r2SCAN meta-GGA run on Rb3OF in C2/c finished: bulk modulus = 15 GPa
r2SCAN meta-GGA run on CdAsP in I2_12_12_1 finished: bulk modulus = 48 GPa
DFT (PBEsol) run on Pt3MoSi4 in Pnma finished: shear modulus = 95 GPa, Young's modulus = 247 GPa
r2SCAN meta-GGA run on monoclinic V2CoO6 (remark: the magnetic order is undecided) finished: magnetic moment = 0.00 μB per atom; vs experimental value: saturation moment per atom 0.5 μB (powder, in a saturating field, 2 K, SQUID-VSM)
the study of doping limits (r2SCAN+rVV10, against HSE06's band edges) run on Ag2CO3 in P21/m finished: n-type doping limit below the conduction-band bottom = 0.46 eV, p-type doping limit above the valence-band top = -1.11 eV, lower doping limit = -1.11 eV
the study of adsorption in HSE06+D4 (starting from r2SCAN's structures) run on Ga2Te3 (010) surface in Cc (remark: at this coverage) finished: adsorption energy of H by HSE06+D4 = 0.48 eV
r2SCAN+rVV10 run on TiHg12Mg3S16 in I-43m (remark: the magnetic order is undecided) finished: magnetic moment = 0.05 μB per atom
the study of a defect (r2SCAN+rVV10, against HSE06's band edges) run on Mg3Se2S in Cc, Ru on Mg's site finished: defect's formation energy in mid-gap, under the growth that favours it = 2.69 eV
PBE0 run on Sr7Mg16InO24 in Fmm2 finished: calculated band gap = 1.72 eV
r2SCAN meta-GGA run on CaGeN2 in R-3m finished: bulk modulus = 177 GPa
r2SCAN+rVV10 run on Zr5As2Te4 in R-3m finished: density = 6.90 g/cm³, energy above competing phases = 12 meV/atom, cohesive energy = 5.33 eV/atom, states at Fermi level = 0.29 per eV per atom
RPBE run on Pd13B2 (103) surface in P-1 finished: work function = 4.89 eV
r2SCAN+D4 run on orthorhombic ZnAs finished: formation energy = -0.20 eV per atom
r2SCAN meta-GGA run on YHSe in P-6m2 finished: formation energy = -1.66 eV per atom
r2SCAN+rVV10 (on a learned potential's structures, which DFT didn't relax again where its forces were small, with any size correction from that potential's own relaxations) run on NbInO3 in R-3 finished: migration barrier for O by vacancies in all three directions = 2.58 eV
r2SCANh run on Cu16Zn8Sn7SiS32 in Cm finished: formation energy = -0.62 eV per atom
r2SCAN+rVV10 run on U2Mo in I4/mmm finished: largest atomic moment = 0.98 μB, magnetisation = 0.00 T, size of the spin polarisation at Fermi level = 0.00 %, lead of parallel spins over the best other order = -6 meV per magnetic atom
r2SCAN+rVV10 run on Ba2ZrN2 in P-3m1 finished: density = 5.99 g/cm³, energy above competing phases = 194 meV/atom, cohesive energy = 5.09 eV/atom, states at Fermi level = 0.51 per eV per atom
r2SCAN meta-GGA run on ν-DyBO3 (remark: 4f moments left out) finished: magnetic moment = 0.00 μB per atom
r2SCAN+rVV10 run on Al2TeSe2 in I4_1md finished: formation energy = -0.85 eV per atom
r2SCAN+U with 0.7 eV on Mo run on β′-MoO3 (001) surface, on: anion, u: Mo 0.7 finished: adsorption energy of H on an anion = -0.72 eV
r2SCAN+rVV10 run on Bi2AlGa in I-42d finished: density = 6.73 g/cm³, energy above competing phases = 19 meV/atom, cohesive energy = 2.95 eV/atom, states at Fermi level = 0.00 per eV per atom
HSE06+D3 run on InHg2AgTe4 in I-42m finished: calculated least direct gap = 0.58 eV, calculated band gap with spin-orbit coupling = 0.31 eV, density = 7.16 g/cm³, energy above competing phases = 5 meV/atom
r2SCAN+rVV10 run on TaMgLaCaO6 in Pc finished: electrons' distance to the next band at their edge = 0.22 eV, holes' least distance to the next band, among the states near their edge = 0.00 eV, hole mass in the lightest direction = 5.01 mₑ, hole mass in the heaviest direction = 8.99 mₑ, distance from the holes' edge to the other spin's = 0.00 eV, holes' distance to the next band at their edge = 0.12 eV
r2SCAN+rVV10 run on Ca2SnS4 in Pnma finished: shear modulus = 19 GPa, Young's modulus = 49 GPa
r2SCAN meta-GGA run on BaSe3 (101) surface in P-42_1m finished: ionization energy = 4.75 eV
r2SCAN meta-GGA run on Hf9Mo4Ge in P63/mmc finished: density = 12.18 g/cm³, energy above competing phases = -5 meV/atom, cohesive energy = 6.21 eV/atom, states at Fermi level = 0.57 per eV per atom
r2SCANh run on Al24Ga7ScN32 in Cm finished: calculated band gap = 5.00 eV
r2SCAN meta-GGA run on Y3Ti5N8 in R-3m finished: volume = 11.2 Å³ per atom
r2SCAN+rVV10 run on cubic MoAg2O4 finished: calculated band gap = 2.35 eV; vs experimental value: optical gap 3.38 eV (the highest of five samples, the lowest being 3.30 eV, at an unstated temperature, by diffuse reflectance, on a powder)
r2SCAN meta-GGA run on BaSc2Se4O12 in P-1 finished: magnetic moment = 0.00 μB per atom
r2SCAN meta-GGA run on Nb4YS8 in P6_3/mmc finished: formation energy = -1.56 eV per atom